crystal  space group  system  experiment  theory  remark  result
α-quartz GeO2  P3_221, No. 154  -  volume 13.54 Å³/atom (298 K, diffraction)  rigid-ion Morse (force field)  -  mean atomic volume 16.6 A^3/atom
zinc-blende GaP  -  neutral P antisite on the Ga site (P_Ga), 32-atom cell, Ga-rich growth conditions  -  PET-OMat-S+D3(BJ) (machine-learned potential)  -  formation energy 3.39 eV
(11-20) trigonal ordered Mg0.25Zn0.75O surface  P3m1, No. 156  d_slab = 8.2 Å  Mg0.25Zn0.75O (alloy, wurtzite, P63mc): band gap 3.8 eV (film, 300 K, optical absorption)  GGA-PBE  -  computed smallest direct gap 1.642 eV
monoclinic CuGaSSe  Cc, No. 9  S-site Br (Br_S), +0.75% biaxial strain in the (001) plane ({001} in the parent tetragonal cell), 1/8 doping  -  GGA-PBE  -  ΔE_sub 1.42 eV
monoclinic Bi2Sb2S3TeSe2  Cm, No. 8  -  -  PET-OMAD-S+D3(BJ) (machine-learned potential)  -  incompressibility 42 GPa
tetragonal ordered Sc0.75Al0.25N  I4/mmm, No. 139  -  -  HSE  -  computed widest gap in the density of states around EF 1.455 eV; computed E_gap (HOMO-LUMO) 1.455 eV
(11-20) ferroelectric LiTaO3 surface  R3c, No. 161  d_slab = 10.3 Å  -  MACE-MPA-0+D3(BJ) (machine-learned potential)  -  surface energy 1.54 J/m²
(110) tetragonal YPO4 surface  -  d_slab = 4.9 Å  -  r²SCAN  -  surface energy 1.05 J/m²
(100) tetragonal ordered Hf0.5Zr0.5Al3 surface  I4mm, No. 107  d_slab = 9.9 Å  -  GGA-PBE  doubtful: it includes the strain energy of another functional's geometry  surface energy 1.69 J/m²
(11-20) rhombohedral PbSnSeTe surface  R3m, No. 160  d_slab = 4.4 Å  -  r²SCAN  doubtful: it includes the strain energy of another functional's geometry  surface energy 0.19 J/m²
rhombohedral PtNiSe2  R3m, No. 160  2D sheet, layer count 4  -  PBE+D3(BJ)  -  average nearest-neighbor distance 2.372 Å; thickness t measured between outermost atomic centres 22.16 Å; mean interlayer d-spacing 6.163 Å
fcc NiH  -  neutral H vacancy (V_H), cell size N_atoms = 32  -  GGA-PBE  -  electronic density of states near the Fermi level (within about 0.4 eV) 0.543 states/eV per atom
tetragonal MnS  I-4m2, No. 119  neutral N interstitial defect (N_i), cell size N_atoms = 32  -  HSE  -  computed E_gap (HOMO-LUMO) 0.833 eV; net spin magnetization integrated over the cell 1 Bohr magnetons; largest atomic spin magnetic moment 4.252 Bohr magnetons
D022 VNi3  -  -  volume 11.31 Å³/atom (diffraction)  GGA-PBEsol  -  mean atomic volume 10.8 A^3/atom
Zr  -  (0001) surface slab, approximately 8 Å thick, with Ta on the outermost Zr sites  -  GGA-PBE  -  vacuum work function 4.33 eV
cubic MnFe  Pm-3m, No. 221  -  -  DFT-LDA  -  electronic density of states near the Fermi level (within about 0.4 eV) 1.416 states/eV per atom; degree of spin polarisation around EF 45.82 %; largest atomic spin magnetic moment 1.569 Bohr magnetons
(11-20) trigonal MnFeCo surface  P3m1, No. 156  d_slab = 6.1 Å  -  GGA-PBEsol  doubtful  surface energy 3.03 J/m²
NiSb2  Pnnm  (010) surface, 6.4 Å film  -  r²SCAN  -  vacuum work function 4.50 eV
tetragonal IrCoNiAl3  P4mm, No. 99  -  -  PET-OMat-S (machine-learned potential)  -  ΔHf -0.73 eV atom⁻¹
AgBiO3  R-3  -  -  PW91  -  ΔHf -0.54 eV atom⁻¹
hexagonal Nb6AlSiC4  P-6m2, No. 187  neutral Nb vacancy (V_Nb) (site 1 of 3), cell size N_atoms = 48  -  r²SCAN  -  electronic density of states near the Fermi level (within about 0.4 eV) 0.353 states/eV per atom
tetragonal NaZnSb  P4/nmm, No. 129  Zn-site Au (Au_Zn), 1 out of 8  -  r2SCAN+D4  -  electronic density of states near the Fermi level (within about 0.4 eV) 0.162 states/eV per atom
Ga2Al2P3As  Cm  (010) surface, 3.9 Å film  -  HSE06@PBE  -  conduction band minimum below the vacuum level 3.43 eV
InGa4As5  Imm2  -  -  GGA-PBE  -  incompressibility 58 GPa
trigonal Ga2NP  P3m1, No. 156  N-site S (S_N), -2% equibiaxial strain parallel to (0001), S doping level 25%  -  WC  -  electronic density of states near the Fermi level (within about 0.4 eV) 0.137 states/eV per atom
orthorhombic Si2GeO6  C222, No. 21  -  -  GGA-PBE  doubtful  harmonic average of the effective mass of holes over crystal directions 2.894 m₀
(10-10) hcp Ru surface  P6_3/mmc, No. 194  d_slab = 7.0 Å  -  GGA-PBEsol  -  surface energy 3.37 J/m²
CuPt-ordered InGaAs2  R3m  neutral In vacancy, 28-atom cell, from the pure elements  -  SevenNet-0+D3(BJ) (machine-learned potential)  -  formation energy 1.63 eV
WSSe  P-3m1  -  WSSe (P3m1): optical gap 1.9 eV (film, 1 layer, 0 K, photoluminescence)  GLLB-SC  -  computed E_gap 1.15 eV
tetragonal ZrO2  P4_2/nmc, No. 137  Zr-site Hf (Hf_Zr), 1 out of 8  -  r²SCAN  -  length of lattice vector a 3.598 Å; c-axis length 5.219 Å; atomic volume change ΔΩ/Ω0 -0.413 %
hexagonal ScCu2N2I  P-6m2, No. 187  neutral Sc vacancy (V_Sc), 24-atom supercell, elemental reference states  -  LAK  doubtful: it includes the strain energy of another functional's geometry  formation energy 3.73 eV
orthorhombic ordered Hf0.5Zr0.5O2  Cmmm, No. 65  -  -  GGA-PBE  -  mean atomic volume 12.9 A^3/atom